Simulation summary

mBEEF predicts that Pt5In (P-62m) has a density of electronic states g(E) within roughly 0.2 eV on either side of the Fermi level of 1.069 states/eV per atom.
DFT-LDA gives K$_{2}$BiOF$_{5}$ (I4mm, #107) (remark: doubtful: it includes the strain energy of another functional's geometry) a ΔH$_{f}$ of -2.29 eV atom⁻¹.
DFT (r2SCAN) predicts that Y$_{2}$Ag$_{3}$ intermetallic (I4/mmm, #139) (keeping the Sc$_{2}$Ag$_{3}$ lattice) has a lowest zone-center optical phonon frequency (negative if imaginary) of 103.2 1/cm.
DFT-LDA gives aluminum (Fm$\bar{3}$m, #225) (under +3.38% shear between [001] and [110]) a density of electronic states g(E) within roughly 0.2 eV on either side of the Fermi level of 0.382 states/eV per atom, an avg. Fermi velocity v$_{F}$ of 14.76 10⁵ m/s, an orientationally averaged unscreened plasma frequency of 12.51 eV, an orientationally averaged ρλ figure of merit of 5.039 10⁻¹⁶ Ω m², an energy relative to the unstrained structure of 2.964 meV/atom and a shearing stress of 2.061 GPa. Measurements on unstrained Al (Fm-3m) find a plasma energy of 14.8 eV and a product of resistivity and mean free path of 7.6 10⁻¹⁶ Ω m² (single crystal, by Fuchs' model, residual resistivity against thickness).
MACE-MPA-0 (machine-learned potential) gives Hf$_{3}$TaTi$_{6}$Ir$_{2}$ intermetallic (R3m, #160) a bulk modulus K of 148 GPa.
rSCAN gives BiP$_{3}$ (bismuth phosphide) (R3, #146) a calculated band gap E$_{g}$ of 0.81 eV.
MEAM (force field) gives V$_{2}$Pd intermetallic (Fd$\bar{3}$m, #227) an atomic volume of 13.9 A^3/atom.
PET-OMAD-S (machine-learned potential) predicts that InAlB2N4 (Pm) has a bulk modulus K of 235 GPa.
optB88-vdW gives LaZnAl$_{2}$Ge (lanthanum zinc aluminum germanide) (Fmm2, #42) a density of electronic states g(E) within roughly 0.4 eV on either side of the Fermi level of 0.448 states/eV per atom.
DFT (r2SCAN) gives CaMg$_{2}$As$_{2}$O$_{8}$ (P$\bar{3}$, #147) (remark: without LO-TO splitting) a highest Γ-point phonon frequency of 1014 1/cm.
DFT-LDA predicts that dichlorodifluoromethane (Fdd2, #43) (at a pressure of 6 GPa) (remark: doubtful: it relaxed to a cell whose proportions differ from the given one's by over 8%) has an atomic volume of 13.5 A^3/atom.
r2SCAN+rVV10 gives SrNiGe$_{3}$ (strontium nickel germanide) (I4mm, #107) a ΔH$_{f}$ of -0.49 eV atom⁻¹.